Computed values

crystal & space group & case & experiment & functional & remark & result \\
\hline
RbF2 & I4/mmm & +3% uniaxial strain along [100] & - & DFT (PBEsol) & - & volume 18.7 Å³ per atom \\
PbZnSe$_2$ & Cm & - & - & hybrid DFT (HSE06) & - & density 6.055 g/cm³; mean distance to the nearest neighbour 2.555 Å; lattice constant a 13.33 Å; lattice constant b 4.153 Å; lattice constant c 8.791 Å; β of the conventional cell 104.0 ° \\
MgZnO2 & P-6m2 & +2% biaxial strain in the (10-10) plane & - & DFT (LDA) & - & energy relative to the unstrained cell 4.556 meV/atom; mean in-plane stress, positive in tension 3.451 GPa \\
GaB4As3PSb & P1 & -1.6% uniaxial strain along [100] & - & DFT (PBEsol) & - & lowest optical phonon at the zone centre (negative if imaginary) 143.4 cm⁻¹; mean electronic relative permittivity 11.45; long-wavelength refractive index (mean over directions) 3.384 \\
InGaPSb & Pmm2 & +2% equibiaxial strain in (100) & - & DFT (PBEsol) & - & energy relative to the unstrained cell 7.866 meV/atom; mean in-plane stress, positive in tension 2.353 GPa \\
CsLuTeSe & R3m & - & - & hybrid DFT (HSE06) & - & computed smallest direct gap 2.507 eV \\
HfSi3C4 & Amm2 & - & - & LC-ωPBE & - & computed band gap 6.75 eV \\
InGaAl2Sb3As & Cm & - & - & DFT (LDA) & - & volume 28.1 Å³ per atom \\
YClBr2 & C2/m & - & - & r2SCAN+D3(BJ) & - & energy of formation -2.47 eV per atom \\
MgCd$_2$S$_2$Se & Imm2 & - & - & vdW-DF2 & - & energy of formation -1.01 eV per atom \\
NaAgCdGeSe$_4$ & I$\bar{4}$ & uniaxial strain ∥ [100]: +1% & - & hybrid DFT (HSE06) & - & volume 27.8 Å³ per atom \\
Mg$_2$Cd$_2$ZnSe$_5$ & I$\bar{4}$m2 & - & - & TPSSh & - & computed smallest direct gap 2.159 eV \\
Ba$_4$RhAsBrCl & P2/m & - & - & hybrid DFT (HSE06) & - & computed band gap 1.18 eV \\
LiBiTi2O6 & P4mm & - & - & hybrid DFT (HSE06) & - & computed band gap 3.88 eV \\
CaPdCuGa & R3m & - & - & DFT (PBEsol) & - & volume 19.3 Å³ per atom \\
Cs$_2$RbAlCl$_6$ & Fm$\bar{3}$m & - & - & rev-vdW-DF2 & - & volume 31.7 Å³ per atom \\
TaNbPt2Pd8 & C2/m & +1.5% uniaxial strain along [100] & - & r2SCAN+SOC & - & computed band gap 0.00 eV \\
β-MoSi$_2$ & - & applied [1$\bar{1}$00]–[0001] shear of +3.6% & - & DFT (LDA) & - & computed band gap 0.00 eV \\
GaP & P-6m2 & - & GaP (F-43m): volume 20.24 Å³/atom (diffraction) & GFN1-xTB (tight binding) & - & volume 19.5 Å³ per atom \\
Rb4HCl2Br & P2/m & -1% uniaxial strain along [100] & - & DFT (r2SCAN) & - & computed smallest direct gap 4.170 eV \\
D019 Mn$_3$Sn & - & - & - & DFT (r2SCAN) & - & lowest optical phonon at the zone centre (negative if imaginary) 100.3 cm⁻¹ \\
NbRh3Ga2 & P4/mmm & - & - & DFT (r2SCAN) & - & lowest optical phonon at the zone centre (negative if imaginary) 96.34 cm⁻¹ \\
SrMn$_2$Sb$_2$ & P$\bar{3}$m1 & - & - & HISS & not the ground state; doubtful: it relaxed to a cell whose proportions differ from the given one's by over 8% & largest spin moment on one atom 4.745 μB \\
KNaAsH & P3m1 & - & - & RPA@r2SCAN & - & energy of formation -0.42 eV per atom \\
GaTe & R$\bar{3}$m & - & GaTe (P63/mmc): smallest direct gap 1.45 eV (film, optical transmission) & HSE06+D3 & - & computed smallest direct gap 1.254 eV \\
ScCdGa & P$\bar{6}$m2 & same cell size and shape as ScAgGa & - & DFT (LDA) & - & density of states within about 0.2 eV of the Fermi level 0.645 states/eV per atom; mean Fermi velocity 4.607 10⁵ m/s \\
In$_4$GaP$_5$ & I$\bar{4}$ & - & - & DFT (PBEsol) & - & mean electron mass 0.06 electron masses \\
RhAl3S6 & R-3 & +0.8% uniaxial strain along [0001] & - & DFT (r2SCAN) & - & volume 17.6 Å³ per atom \\
Sc$_2$In$_3$Ga$_3$N$_8$ & P3m1 & - & - & hybrid DFT (HSE06) & - & volume 13.6 Å³ per atom \\
Hf$_2$ZrVN$_4$ & Pmm2 & same cell size and shape as Hf$_2$ZrTaN$_4$ & - & DFT (PBEsol) & - & electron-phonon coupling constant λ 0.700; electrons' mean free path at 300 K 2.634 nm \\
Zr$_2$C & Fd$\bar{3}$m & same cell size and shape as Ti$_2$C & - & DFT (PBEsol) & - & electron-phonon coupling constant λ 0.309; electrons' mean free path at 300 K 6.927 nm \\
TiRuNiAl & F$\bar{4}$3m & same cell size and shape as HfRuNiAl & - & DFT (PBEsol) & without LO-TO splitting & top optical phonon 274 cm⁻¹ \\